Simulation summary

## trigonal AlBN<sub>2</sub> (P3m1), under biaxial strain of -2% in the (0001) plane
WC results
E(ε) − E(0): 12.61 meV/atom
direction-averaged in-plane stress σ<sub>ip</sub> (positive for tension): -12.78 GPa

## hexagonal CuSc<sub>2</sub>PbO<sub>6</sub> (P-6m2)
DFT (LDA) results
mean density of states in a window of roughly ±0.2 eV centred on E<sub>F</sub>: 0.340 states/eV per atom
spin polarisation in the vicinity of the Fermi level: 11.28 %
largest atomic spin magnetic moment: 0.066 μ_B

## Hg3Bi2 (P-3m1)
PET-OMAD-S (machine-learned potential) results
remark: doubtful: it relaxed to a cell whose proportions differ from the given one's by over 8%
isotropic shear modulus μ (Hill approximation): 5.16 GPa
Hill Young's modulus E<sub>H</sub>: 14.71 GPa
elastic stiffness coefficient c<sub>11</sub>: 43.47 GPa
elastic stiffness coefficient c<sub>12</sub>: 35.18 GPa
elastic stiffness coefficient c<sub>13</sub>: 30.97 GPa
elastic stiffness coefficient c<sub>33</sub>: 31.43 GPa

## monoclinic GeSi<sub>2</sub> (Cm), pressurized to 6 GPa
DFT-PBE results
lattice parameter a: 14.30 angstrom
b lattice parameter: 3.837 angstrom
unit cell dimension c: 9.176 angstrom
density: 3.536 g/cm^3
average distance from each atom to its closest neighbor: 2.339 angstrom
d<sub>min</sub>(Si–first shell): 2.314 angstrom

## trigonal S (elemental sulfur) (P3<sub>1</sub>21)
DFT-PBE results
remark: without LO-TO splitting
highest optical phonon frequency at Γ: 487 cm-1
lab value: S (orthorhombic S8, Fddd): highest zone-centre phonon = 470 cm⁻¹ (powder, Raman)

## Na2ZnSe2 (Ibam)
DFT (LDA) results
enthalpy of formation: -0.9 eV atom⁻¹

## trigonal InGa<sub>3</sub>TeSe<sub>3</sub> (P3m1), shear strain of +2.4% between the [1-100] and [11-20] directions
r2SCAN+D3(BJ)-ATM results
computed direct gap E<sub>g</sub>,dir: 0.811 eV

## Ni2AuAg (P2/m)
MACE-MPA-0 (machine-learned potential) results
cell volume per atom: 15 Å³ per atom

## orthorhombic ordered Ta<sub>0.5</sub>Nb<sub>0.5</sub>Mo (Cmm2)
DFT-PBEsol results
enthalpy of formation: -0.1 eV atom⁻¹

## BiSb<sub>3</sub>Se<sub>2</sub>Te<sub>4</sub>, free-standing 2D crystal, uniaxial strain of +1.6% in the sheet plane, transverse to the shortest primitive vector, no Poisson relaxation
DFT-PBE results
E(ε) − E(0): 1.628 meV/atom
in-plane uniaxial stress (+ tensile, − compressive): 1.012 N/m

## hexagonal ordered In<sub>0.5</sub>Ga<sub>0.5</sub>S (P6<sub>3</sub>mc)
PBE+D3(BJ) results
hole effective mass m<sub>h</sub>* harmonically averaged over directions: 0.312 m₀
isotropic shear modulus μ (Hill approximation): 18.35 GPa
Hill Young's modulus E<sub>H</sub>: 46.05 GPa
elastic stiffness coefficient c<sub>11</sub>: 87.63 GPa
elastic stiffness coefficient c<sub>12</sub>: 25.83 GPa

## zinc-blende lead monotelluride
DFT (LDA) results
density: 6.121 g/cm^3
average distance from each atom to its closest neighbor: 3.090 angstrom
lattice parameter a: 7.136 angstrom
average Pb-site bond length (4 nearest neighbors): 3.090 angstrom
lab value: PbTe (NaCl type, Fm-3m): density = 8.25 g/cm³ (X-ray density from lattice constant)

## monoclinic ordered Sn<sub>0.125</sub>Si<sub>0.875</sub> (Cm)
DFT-r2SCAN results
cell volume per atom: 22 Å³ per atom

## Zr3GeO8 (I-42m), +0.8% biaxial strain in the (001) plane
DFT-PBEsol results
computed band gap: 4.0 eV

## trigonal TiNb<sub>2</sub>CN<sub>2</sub> (P3m1), at the lattice parameters of HfNb<sub>2</sub>CN<sub>2</sub>
DFT (LDA) results
mean density of states in a window of roughly ±0.2 eV centred on E<sub>F</sub>: 0.475 states/eV per atom

## orthorhombic ordered Zr<sub>0.25</sub>Ti<sub>0.75</sub>O<sub>2</sub> (C222), +3% biaxial strain in (010), no Poisson relaxation
DFT-PBE results
E(ε) − E(0): 28.57 meV/atom
direction-averaged in-plane stress σ<sub>ip</sub> (positive for tension): 11.34 GPa

## orthorhombic Pb<sub>2</sub>ZrSnO<sub>6</sub> (Amm2), -2.25% biaxial strain in (100), no Poisson relaxation
DFT-PBE results
effective mass of electrons: 0.29 m₀

## orthorhombic SnWS<sub>4</sub> (Imma)
DFT-r2SCAN results
cell volume per atom: 23 Å³ per atom

## hexagonal Sc<sub>5</sub>C<sub>3</sub>N (P6<sub>3</sub>mc), pressurized to 6 GPa
DFT-r2SCAN results
computed band gap: 0.0 eV

## monoclinic MnNiP<sub>2</sub>S<sub>6</sub> (C2), under biaxial strain of -1.2% in the (001) plane
DFT (LDA) results
net magnetic moment μ: 0.3 μB/atom

## trigonal AgCuAl (P3m1), pressurized to 9 GPa
DFT-r2SCAN results
remark: without LO-TO splitting
highest optical phonon frequency at Γ: 332 cm-1

## BiGaO3 (C2/m)
DFT-PBE results
hole effective mass m<sub>h</sub>* harmonically averaged over directions: 1.901 m₀

## CaZn2Sb2 (P-3m1), -1.5% biaxial strain in the (0001) plane
DFT-PBE results
mean density of states in a window of roughly ±0.2 eV centred on E<sub>F</sub>: 0.019 states/eV per atom
E(ε) − E(0): 3.371 meV/atom
direction-averaged in-plane stress σ<sub>ip</sub> (positive for tension): -1.347 GPa

## ordered In$_{0.5}$Ga$_{0.5}$AlO$_3$ (Cm, No. 8), under biaxial strain of +1% in the (001) plane, other dimensions fixed
DFT (LDA) results
computed direct gap E<sub>g</sub>,dir: 1.748 eV

## tetragonal TlAlAs<sub>2</sub> (P4/mmm), pressurized to 4.5 GPa
DFT-PBEsol results
remark: without LO-TO splitting
highest optical phonon frequency at Γ: 226 cm-1

## monoclinic NbPtSe<sub>4</sub> (P2/m)
PBE+D3(BJ) results
mean density of states in a window of roughly ±0.2 eV centred on E<sub>F</sub>: 0.610 states/eV per atom

## TaNbC2 (C2/m)
DFT-PBE results
cell volume per atom: 11 Å³ per atom

## rhombohedral ordered W<sub>0.5</sub>Mo<sub>0.5</sub> (R-3m), pressurized to 9 GPa
SevenNet-l3i5 (machine-learned potential) results
remark: doubtful: it relaxed to a cell whose proportions differ from the given one's by over 8%
cell volume per atom: 16 Å³ per atom

## orthorhombic VFe<sub>7</sub>B<sub>4</sub> (Cmm2)
PET-OMat-S (machine-learned potential) results
isotropic shear modulus μ (Hill approximation): 130.3 GPa
Hill Young's modulus E<sub>H</sub>: 321.0 GPa
Poisson's ratio ν<sub>H</sub> in the Hill approximation: 0.232
speed of sound (longitudinal, polycrystalline): 7.132 km s⁻¹
transverse wave speed c<sub>T</sub> in a polycrystalline solid: 4.214 km s⁻¹
Debye temperature (elastic): 664.6 K

## gamma-diindium trisulfide, under biaxial strain of +2% in the (0001) plane
PBE+D3(BJ) results
remark: doubtful
average electronic part of the relative permittivity: 8.170
long-wavelength index of refraction (isotropic average): 2.858
lab value: In2S3 (γ, P-3m1): refractive index = 2.84 (300 K, Sb-doped); unstrained In2S3 (I41/amd): electronic permittivity = 6.5

## monoclinic Y<sub>2</sub>Cl<sub>3</sub> (diyttrium trichloride) (C2/m), under biaxial strain of +2.4% in the (001) plane
PET-OMat-S+D3(BJ) (machine-learned potential) results
cell volume per atom: 26 Å³ per atom

## hexagonal Co<sub>2</sub>OS (P-6m2), pressurized to 5 GPa
DFT-PBE results
average v<sub>F</sub>: 1.896 10⁵ m/s